Simulation summary

1. barium lead vanadium oxide BaPb2V6O18 (#5): HISS theoretical smallest direct gap 4.767 eV
2. α-B (R-3m), +1.2% biaxial strain in the (0001) plane: r2SCAN+D4 volume 7.3 Å³ per atom [experimental value: unstrained B (R-3m): volume 7.32 Å³/atom (diffraction)]
3. KNaCa2Br6 (R3): GGA-PBEsol elastic constant C13 17.11 GPa, elastic constant C33 28.25 GPa, elastic constant C44 10.40 GPa, Poisson's ratio (Hill average) 0.336, longitudinal speed of sound in a polycrystal 3.212 km/s, transverse speed of sound in a polycrystal 1.598 km/s
4. lanthanum copper mercury silicide LaCu2HgSi (#107): GGA-PBEsol energy of formation -0.41 eV per atom
5. W-Zn-Cd-Mg compound W3Zn2CdMg6 (#69): AM05 density of states within about 0.4 eV of the Fermi level 0.819 states/eV per atom
6. Mg2Pb2SSe3 (#156), in the Mg2Cd2SSe3 lattice: r²SCAN theoretical band gap 1.41 eV
7. AuCdAlS3 (Cm): HSE energy of formation -0.71 eV per atom
8. cobalt gallium boride Co3Ga2B2 (#65), in the Co3Al2B2 lattice: HSE density of states within about 0.2 eV of the Fermi level 0.352 states/eV per atom
9. Sn2Sb2Te5 (Cm): GGA-PBEsol volume 32.3 Å³ per atom
10. cesium rubidium fluoride CsRb4F5 (#12): PET-MAD-S 1.6+D3(BJ) (machine-learned potential) energy of formation -2.94 eV per atom
11. Sr4Ca2P3At3 (C2/m): GGA-PBEsol static permittivity 12.6
12. titanium molybdenum nitride TiMo3N4 (#164): DFT-LDA (remark: doubtful: the average over energy may be far from the value at the Fermi level itself, and can even change the other way) density of states within about 0.2 eV of the Fermi level 0.411 states/eV per atom
13. scandium nitride ScN (#187): HSE energy of formation -1.54 eV per atom [experimental value: ScN (Fm-3m): formation enthalpy -75 kcal/mol (298 K)]
14. manganese aluminum telluride MnAl2Te4 (#121), strained +3.38% in shear between [001] and [110]: HSE mean distance to the nearest neighbour 2.653 Å, shortest distance from Te to its first shell of neighbours 2.635 Å, longest distance from Te to its first shell of neighbours 2.769 Å
15. B5PAs2Sb2 (#44): r²SCAN volume 14.9 Å³ per atom
16. Ta-Zr-Cr-Ru compound TaZrCrRu (#99): rev-vdW-DF2 (remark: doubtful: it includes the strain energy of another functional's geometry) energy of formation -0.24 eV per atom
17. CGe2Pb5 (#121): HISS volume 29.0 Å³ per atom
18. BiAsS3 (#31): r2SCAN+D3(BJ)-ATM (remark: doubtful) mean electron mass 0.60 electron masses
19. Si4GeSn3 (#8), uniaxial strain ∥ [100]: -1%: r²SCAN volume 25.4 Å³ per atom
20. yttrium rhodium telluride YRhTe (#216), biaxially strained by -0.8% in the (111) plane: r²SCAN energy relative to the unstrained cell 1.716 meV/atom, mean in-plane stress, positive in tension -1.429 GPa
21. PbSi2CGe2 (#156), biaxially strained by +1% in the (11-20) plane: mBEEF density of states within about 0.2 eV of the Fermi level 0.041 states/eV per atom, energy relative to the unstrained cell 1.651 meV/atom, mean in-plane stress, positive in tension 1.799 GPa
22. potassium indium selenide KInSe (#63): optB86b-vdW theoretical band gap 0.00 eV
23. Hf2GeS4Se2 (#8), uniaxial strain ∥ [010]: -1%: DFT-LDA energy relative to the unstrained cell 0.916 meV/atom, uniaxial stress, positive in tension -1.213 GPa
24. Mo-Ru-Ir-Al compound MoRu2IrAl2 (#107): GGA-PBEsol density of states within about 0.4 eV of the Fermi level 0.475 states/eV per atom, shear modulus (Hill average) 134.5 GPa, Young's modulus (Hill average) 343.7 GPa, highest zone-centre vibration of the computed cell 394.4 cm⁻¹, Poisson's ratio (Hill average) 0.278, longitudinal speed of sound in a polycrystal 6.283 km/s
25. RbMgAsCl6 (#149): GGA-PBEsol shear modulus (Hill average) 7.40 GPa, Young's modulus (Hill average) 19.45 GPa, elastic constant C11 35.66 GPa, elastic constant C12 16.66 GPa, elastic constant C13 11.51 GPa
26. silver copper fluoride AgCuF6 (#148): rSCAN net moment 0.00 μB per atom
27. Ba2CaGeTe4 (#10): SevenNet-l3i5 (machine-learned potential) volume 37.0 Å³ per atom
28. cesium aluminum fluoride CsAlF4 (#123): DD-PBE0 theoretical smallest direct gap 13.05 eV
29. Mo-Pd compound MoPd4 (#166): r²SCAN lowest optical phonon at the zone centre (negative if imaginary) 54.11 cm⁻¹
30. anatase HfO2 (#141), at p = 12 GPa: PET-OMAD-S (machine-learned potential) (remark: without LO-TO splitting) top optical phonon 699 cm⁻¹ [experimental value: HfO2 (P21/c) at ambient pressure: highest zone-centre phonon 773 cm⁻¹ (Raman scattering)]
31. Be2CdZnS4 (P3m1): r2SCAN+D3(BJ)-ATM hole mass (harmonic mean over directions) 0.650 m_e
32. sodium osmium fluoride NaOsF6 (#166): HSE12 net moment 0.38 μB per atom